Within DFT (PBEsol), a chlorine-on-bromine substitution (Cl_Br) in a sheet of Br6Cu2Mo (1 in every 24 substituted) is found to have a calculated widest DOS gap near the Fermi level E_F of 0.444 eV and a calculated energy separation between the highest filled and lowest empty states of 0.000 eV. A free-standing 2D crystal of GaIn3SeTe3 was studied in DFT (PBEsol), where its alloy formation energy referenced to the corresponding In3GaSe4 and In3GaTe4 sheets equals 20.42 meV atom⁻¹. Within r2SCAN meta-GGA, the (010) facet of Cr2O3 (Immm, #71) (film 7.7 angstroms in thickness) (remark: not the ground state) is found to have a maximum spin magnetic moment on a single atom of 2.914 μ_B. A neutral zirconium-on-hafnium antisite defect (Zr_Hf) in HfN3Zr2 (P-6m2, #187) (48-atom simulation cell) was studied in mBEEF, where its DOS within ~0.4 eV of E_F equals 0.239 states/eV per atom. A gold-on-palladium substitution (Au_Pd) (site 1 of 2) in Ni3Ti-type Pd3Ti (1 in every 36 substituted) was studied in HISS, where its DOS within ~0.4 eV of E_F equals 0.285 states/eV per atom. Within r²SCAN+rVV10, a neutral chromium vacancy defect (Vac_Cr) (site 3 of 3) in Cr5KSe8 (C2/m, #12) (28-atom simulation cell) is found to have a calculated widest DOS gap near the Fermi level E_F of 0.250 eV and a calculated energy separation between the highest filled and lowest empty states of 0.000 eV. MgCu2F8 (I422) was studied in HSE06 hybrid DFT, where its lattice parameter a equals 5.223 Å and its c-axis lattice parameter equals 9.540 Å. A neutral antimony vacancy defect (Vac_Sb) (site 1 of 4) in AsIn3Sb2 (P3m1, #156) (36-atom simulation cell) was studied in r2SCAN meta-GGA, where its average outward breathing displacement of the defect's nearest neighbours equals -0.282 Å and its maximum host-atom displacement Δr_max equals 0.484 Å. The (100) facet of Ga3NPSb (Imm2, #44) (film 5.5 angstroms in thickness) was studied in r2SCAN meta-GGA, where its work function φ equals 4.60 eV. An indium-on-gallium substitution (In_Ga) (site 4 of 4) in AsGa8P7 (Fmm2, #42) (1 in every 24 substituted) was studied in revPBE0, where its calculated widest DOS gap near the Fermi level E_F equals 2.989 eV and its calculated energy separation between the highest filled and lowest empty states equals 2.989 eV. Within r²SCAN+SOC, Al3Cu2Ir (P4/mmm, #123) is found to have a DOS within ~0.4 eV of E_F of 0.300 states/eV per atom. An indium-on-zirconium substitution (In_Zr) in S3Zr (P2_1/m, #11) (1 in every 8 substituted) was studied in HSE06+D3(BJ), where its calculated widest DOS gap near the Fermi level E_F equals 0.844 eV, its calculated energy separation between the highest filled and lowest empty states equals 0.519 eV, its total magnetic moment per cell equals 1 μ_B and its maximum spin magnetic moment on a single atom equals 0.147 μ_B. When undoped S3Zr (monoclinic, P21/m) is measured, the optical gap is 2.17 eV (single crystal, optical transmission). A germanium-on-aluminum substitution (Ge_Al) in AlPtTcTi (F-43m, #216) (12.5% Ge substitution) was studied in r2SCAN meta-GGA, where its lattice parameter a equals 6.132 Å, its avg. dopant–NN distance (8 neighbors) equals 2.663 Å and its relative change in volume per atom equals 0.160 %. Within r2SCAN meta-GGA, a neutral boron vacancy defect (Vac_B) in AlAs4BGa2 (R3m, #160) (supercell size: 72 atoms, reference: pure elements) (remark: doubtful) is found to have a formation enthalpy of 0.53 eV. AsRuTe (P2_1/c, #14) was studied in DFT (PBEsol), where its mean atomic volume equals 19.5 A^3/atom. Within r2SCAN meta-GGA, a neutral silicon vacancy defect (Vac_Si) in SiW2 (I4/mcm, #140) (in the silicon-rich limit, using a cell of 24 atoms) is found to have a formation enthalpy of 2.11 eV. Within DFT-LDA, the (11-20) facet of AgS6Ti3 (R-3, #148) (film 5.8 angstroms in thickness) is found to have a calculated energy band gap of 0.00 eV. Within DFT (PBEsol), a bismuth-on-titanium substitution (Bi_Ti) in K2S3Ti (C2/c, #15) (1 in every 4 substituted) (remark: doubtful) is found to have a total magnetic moment per cell of 0.332 μ_B and a maximum spin magnetic moment on a single atom of 0.025 μ_B. tetragonal spinel Cu2GeO4 was studied in HSE12s, where its calculated widest DOS gap near the Fermi level E_F equals 4.327 eV, its calculated energy separation between the highest filled and lowest empty states equals 4.327 eV and its maximum spin magnetic moment on a single atom equals 0.802 μ_B. In experiments on it, the ordered moment is 0.89 μB (for Cu, 2 K, neutron powder diffraction). A cadmium-on-gallium substitution (Cd_Ga) in orthorhombic GaLaO3 (Pnma, #62) (1 in every 8 substituted) was studied in HSE06 hybrid DFT, where its calculated widest DOS gap near the Fermi level E_F equals 4.142 eV, its calculated energy separation between the highest filled and lowest empty states equals 0.585 eV, its total magnetic moment per cell equals 1 μ_B and its maximum spin magnetic moment on a single atom equals 0.191 μ_B. Experimentally, undoped GaLaO3 (orthorhombic perovskite, Pnma) has a band gap of 4.4 eV. A tin-on-arsenic substitution (Sn_As) in B2 AsU (1 in every 16 substituted) was studied in r2SCAN meta-GGA (remark: doubtful: it includes the strain energy of another functional's geometry), where its ΔE_sub equals 2.27 eV. Within HSE03, InPd2 (Pnma, #62) is found to have a DOS within ~0.4 eV of E_F of 0.322 states/eV per atom. Within PET-OMAD-S (machine-learned potential), K6ZnCdH10 (I-42m) is found to have a modulus of rigidity (Hill average) of 12.11 GPa, a Hill-averaged Young's modulus of 29.14 GPa, a largest normal-mode wavenumber at the simulation cell's Brillouin-zone center of 1493 cm^-1, a Poisson's ratio from the Hill-averaged bulk and shear moduli of 0.203, a polycrystalline longitudinal sound velocity of 3.824 km/s and a shear sound speed (polycrystalline) of 2.335 km/s. A neutral tellurium vacancy defect (Vac_Te) (site 1 of 2) in PSc6Se2Te3 (C2/m, #12) (36-atom simulation cell) was studied in HSE06 hybrid DFT, where its DOS within ~0.4 eV of E_F equals 0.378 states/eV per atom. The (010) surface of Zn3Se2Te (Cc) (12.3 Å film) was studied in HSE12, where its calculated E_g (direct) equals 2.876 eV. Within HSE06 hybrid DFT, a neutral Ge interstitial in SnGe3Si6 (I-4m2) (30-atom cell) is found to have a calculated widest DOS gap near the Fermi level E_F of 0.365 eV and a calculated energy separation between the highest filled and lowest empty states of 0.000 eV. MgSe5Zn4 (I-4, #82) was studied in HSE06 hybrid DFT, where its E_f equals -0.98 eV per atom. Within MACE-MPA-0 (machine-learned potential), a neutral Sc vacancy in Sc3GaO (P63/mmc) (30-atom cell, from the pure elements) is found to have a formation enthalpy of 1.26 eV. Within r²SCAN+rVV10, the (010) facet of BiIn3Se6 (P2_1/m, #11) (film 4.1 angstroms in thickness) is found to have an IP of 5.97 eV. A hafnium-on-titanium substitution (Hf_Ti) in TiV5 (C2/m, #12) (1 in every 4 substituted) was studied in r2SCAN meta-GGA, where its lattice parameter a equals 4.360 Å, its unit cell dimension b equals 12.77 Å, its c-axis lattice parameter equals 3.039 Å, its avg. dopant–NN distance (14 neighbors) equals 2.893 Å and its relative change in volume per atom equals 1.545 %. Within HISS, a niobium-on-titanium substitution (Nb_Ti) (next to 6 Ge) in Ge2SiTi3 (P6_3/mmc, #194) (1 in every 18 substituted) is found to have a DOS within ~0.4 eV of E_F of 0.240 states/eV per atom. A neutral hydrogen vacancy defect (Vac_H) in HIOPb (C2/m, #12) (supercell size: 32 atoms, reference: pure elements) was studied in optB88-vdW (remark: doubtful: it includes the strain energy of another functional's geometry), where its formation enthalpy equals 2.40 eV.